Simulation summary

Formula  Space group  System  Theory  Remark  Result  experiment
trigonal TaSi4C5  P3m1, No. 156  -  DFT-PBEsol  -  ρ_calc 5.291 g/cm3; mean NN distance 1.912 Å; lattice constant a 3.126 Å; unit cell dimension c 13.10 Å; ⟨dNN⟩ (Ta site, 4-fold coordination) 2.061 Å  -
Nowotny–Juza lithium zinc nitride  -  under biaxial strain of +0.8% in the (110) plane  DFT-PBEsol  -  ρ_calc 4.939 g/cm3; mean NN distance 2.103 Å; shortest N nearest-neighbour distance 2.103 Å; first-shell N bond distance (max.) 2.122 Å; strain perpendicular to the (110) plane -0.431 %  unstrained LiZnN (antifluorite type, F-43m): density = 4.61 g/cm³
Mo3CrN4  P-6m2  P3m1 order with 6% unlike pairs  DFT-PBEsol  -  ρ_calc 8.810 g/cm3; mean NN distance 2.114 Å; lattice constant a 2.800 Å; unit cell dimension c 21.98 Å  -
Ti2C  Fd-3m  -2% biaxial strain in the (001) plane  DFT-PBE  -  ρ_calc 4.530 g/cm3; mean NN distance 2.090 Å; shortest Ti nearest-neighbour distance 2.090 Å; first-shell Ti bond distance (max.) 2.120 Å; strain perpendicular to the (001) plane 2.160 %  -
hexagonal AuCuV2Se4  P-6m2, No. 187  -  DFT-PBE  -  ρ_calc 7.293 g/cm3; mean NN distance 2.418 Å; lattice constant a 3.354 Å; unit cell dimension c 15.85 Å; ⟨dNN⟩ (Se site, 4-fold coordination) 2.464 Å  -
Heusler MnFe2Al  Fm-3m, No. 225  +2.4% [110] uniaxial strain  DFT-PBEsol  not the ground state  ρ_calc 7.220 g/cm3; mean NN distance 2.416 Å; shortest Mn nearest-neighbour distance 2.415 Å; first-shell Mn bond distance (max.) 2.458 Å; average Poisson strain -0.495 %  -
tetragonal GeIn2S2Te2  I-4m2, No. 119  -  DFT-r2SCAN  -  ρ_calc 5.538 g/cm3; mean NN distance 2.769 Å; lattice constant a 5.672 Å; unit cell dimension c 11.59 Å; ⟨dNN⟩ (In site, 6-fold coordination) 2.820 Å  -
orthorhombic Ge2BiSb3Se8  C222, No. 21  -  DFT-PBEsol  -  ρ_calc 6.223 g/cm3; mean NN distance 2.781 Å; lattice constant a 8.023 Å; cell parameter along the b axis 11.21 Å; unit cell dimension c 8.018 Å; mean first-shell distance ⟨R⟩ for the Se site 2.830 Å  -
LiScO2  P-6m2  -  DFT-PBE  -  ρ_calc 2.997 g/cm3; mean NN distance 2.063 Å; lattice constant a 3.607 Å; unit cell dimension c 4.126 Å; ⟨dNN⟩ (Sc site, 4-fold coordination) 2.073 Å  -
hexagonal MgNi2Si  P63/mmc, No. 194  -  DFT-PBEsol  -  ρ_calc 5.389 g/cm3; mean NN distance 2.382 Å; lattice constant a 3.874 Å; unit cell dimension c 8.052 Å; ⟨dNN⟩ (Mg site, 14-fold coordination) 2.798 Å  -
hexagonal TaNbC2  P-6m2, No. 187  -  DFT-PBEsol  -  ρ_calc 9.592 g/cm3; mean NN distance 2.131 Å; lattice constant a 3.690 Å; unit cell dimension c 4.373 Å; ⟨dNN⟩ (C site, 4-fold coordination) 2.144 Å  -
cubic BaPbCrNbO6  F-43m, No. 216  -  DFT-PBE  -  ρ_calc 7.439 g/cm3; mean NN distance 2.179 Å; lattice constant a 8.055 Å; ⟨dNN⟩ (Ba site, 12-fold coordination) 2.848 Å  -
cubic zinc arsenide  Pn-3m, No. 224  -  DFT-r2SCAN  -  ρ_calc 5.718 g/cm3; mean NN distance 2.536 Å; lattice constant a 5.857 Å; ⟨dNN⟩ (As site, 6-fold coordination) 2.536 Å  a = 5.81 Å (diffraction); Zn3As2 (phase not stated): density = 5.53 g/cm³ (300 K)
hexagonal Zr3Ge3N8  P-6, No. 174  -  DFT-r2SCAN  -  ρ_calc 4.827 g/cm3; mean NN distance 1.911 Å; lattice constant a 8.566 Å; unit cell dimension c 3.267 Å; ⟨dNN⟩ (Zr site, 4-fold coordination) 2.048 Å  -
LuBiAl2O6  Fm-3m  -  DFT-PBEsol  -  ρ_calc 8.757 g/cm3; mean NN distance 2.003 Å; lattice constant a 7.399 Å; ⟨dNN⟩ (Bi site, 12-fold coordination) 2.616 Å  -
InAl2P2As  I-4m2  -  DFT-PBEsol  -  ρ_calc 3.709 g/cm3; mean NN distance 2.422 Å; lattice constant a 4.009 Å; unit cell dimension c 17.03 Å; ⟨dNN⟩ (Al site, 4-fold coordination) 2.422 Å  -
rhombohedral BaHgTe2  R-3m, No. 166  -  DFT-PBEsol  -  ρ_calc 7.154 g/cm3; mean NN distance 3.182 Å; lattice constant a 4.665 Å; unit cell dimension c 21.91 Å; ⟨dNN⟩ (Ba site, 6-fold coordination) 3.423 Å  -
orthorhombic FeCo2Ni  Pmmm, No. 47  -  DFT-PBEsol  -  ρ_calc 9.098 g/cm3; mean NN distance 2.458 Å; lattice constant a 2.464 Å; cell parameter along the b axis 3.472 Å; unit cell dimension c 4.959 Å; ⟨dNN⟩ (Ni site, 12-fold coordination) 2.462 Å  -
PdNiAuZn  P4222  -  DFT-PBEsol  -  ρ_calc 12.93 g/cm3; mean NN distance 2.594 Å; lattice constant a 6.171 Å; unit cell dimension c 5.766 Å  -
rhombohedral Hf5Al2C3  R-3m, No. 166  -  DFT-PBE  -  ρ_calc 10.26 g/cm3; mean NN distance 2.411 Å; lattice constant a 3.284 Å; unit cell dimension c 51.10 Å; mean first-shell distance ⟨R⟩ for the Hf site 2.283 Å  -
hexagonal hafnium silicate  P63mc, No. 186  -  DFT-PBE  -  ρ_calc 3.207 g/cm3; mean NN distance 1.684 Å; lattice constant a 5.834 Å; unit cell dimension c 9.505 Å; ⟨dNN⟩ (Hf site, 4-fold coordination) 1.937 Å  HfSiO4 (zircon type (hafnon), I41/amd): density = 6.97 g/cm³ (synthetic)
NbSi7C8  P3m1  -  DFT-PBE  -  ρ_calc 3.643 g/cm3; mean NN distance 1.911 Å; lattice constant a 3.124 Å; unit cell dimension c 20.80 Å; ⟨dNN⟩ (Nb site, 4-fold coordination) 2.078 Å  -
orthorhombic Zr2MoN3  Immm, No. 71  -  DFT-PBE  -  ρ_calc 7.725 g/cm3; mean NN distance 2.236 Å; lattice constant a 3.177 Å; cell parameter along the b axis 4.521 Å; unit cell dimension c 9.590 Å; ⟨dNN⟩ (Zr site, 6-fold coordination) 2.251 Å  -
gamma-yttrium disilicate  P21/c, No. 14  -  DFT-PBE  -  ρ_calc 3.958 g/cm3; mean NN distance 1.755 Å; lattice constant a 4.752 Å; cell parameter along the b axis 10.91 Å; unit cell dimension c 5.636 Å; angle β between the conventional lattice vectors a and c 96.19 degrees  density = 4.04 g/cm³ (γ, theoretical (X-ray) density)
orthorhombic HfSi3CGe3  Pmm2, No. 25  -  DFT-PBEsol  -  ρ_calc 5.302 g/cm3; mean NN distance 2.177 Å; lattice constant a 3.864 Å; cell parameter along the b axis 7.174 Å; unit cell dimension c 5.566 Å; ⟨dNN⟩ (Hf site, 2-fold coordination) 2.175 Å  -
ZrSnS4  P-4m2  -  DFT-PBE  -  ρ_calc 4.239 g/cm3; mean NN distance 2.529 Å; lattice constant a 4.395 Å; unit cell dimension c 6.859 Å; ⟨dNN⟩ (Zr site, 4-fold coordination) 2.494 Å  -
orthorhombic Sn2GePb2  Imm2, No. 44  -  DFT-r2SCAN  -  ρ_calc 6.812 g/cm3; mean NN distance 2.799 Å; lattice constant a 4.608 Å; cell parameter along the b axis 4.627 Å; unit cell dimension c 33.13 Å; ⟨dNN⟩ (Pb site, 4-fold coordination) 2.876 Å  -
cubic V6CoNi  Pm-3, No. 200  +3% [001] uniaxial strain  DFT-PBEsol  -  ρ_calc 7.104 g/cm3; mean NN distance 2.366 Å; shortest Ni nearest-neighbour distance 2.559 Å; first-shell Ni bond distance (max.) 2.630 Å; average Poisson strain -0.658 %  -
orthorhombic lithium tetrabromogallate  Cmmm, No. 65  -  PBE+D3(BJ)  -  ρ_calc 4.369 g/cm3; mean NN distance 2.547 Å; lattice constant a 8.404 Å; cell parameter along the b axis 9.348 Å; unit cell dimension c 3.835 Å; ⟨dNN⟩ (Ga site, 6-fold coordination) 2.572 Å  -
cubic thallium iodide  -  -  DFT-PBE  -  ρ_calc 7.038 g/cm3; mean NN distance 3.703 Å; lattice constant a 4.276 Å; ⟨dNN⟩ (Tl site, 8-fold coordination) 3.703 Å  density = 7.45 g/cm³ (cubic, calculated from unit cell), a = 4.19 Å (B2, red high-temperature modification)
sphalerite (zinc sulfide)  -  under biaxial strain of +1.5% in the (001) plane  DFT-PBE  -  ρ_calc 3.984 g/cm3; mean NN distance 2.363 Å; shortest S nearest-neighbour distance 2.363 Å; first-shell S bond distance (max.) 2.363 Å; strain perpendicular to the (001) plane -1.771 %  unstrained ZnS (β (cubic), F-43m): density = 4.1 g/cm³ (theoretical density)
trigonal Hf3Ta3C4  P3m1, No. 156  -  DFT-r2SCAN  -  ρ_calc 13.18 g/cm3; mean NN distance 2.199 Å; lattice constant a 3.224 Å; unit cell dimension c 15.77 Å; mean first-shell distance ⟨R⟩ for the Ta site 2.213 Å  -